First-principles data

When PdTe2 (Pa-3) is calculated with r2SCAN, the incompressibility is 77 GPa. In experiments on PdTe2 (trigonal layered CdI2-type, P-3m1), the bulk modulus is 62.9 GPa (powder, 300 K, high-pressure XRD).
When AgZn2ScSe4 (Pm) is calculated with PET-OMat-S (machine-learned potential), the incompressibility is 48 GPa.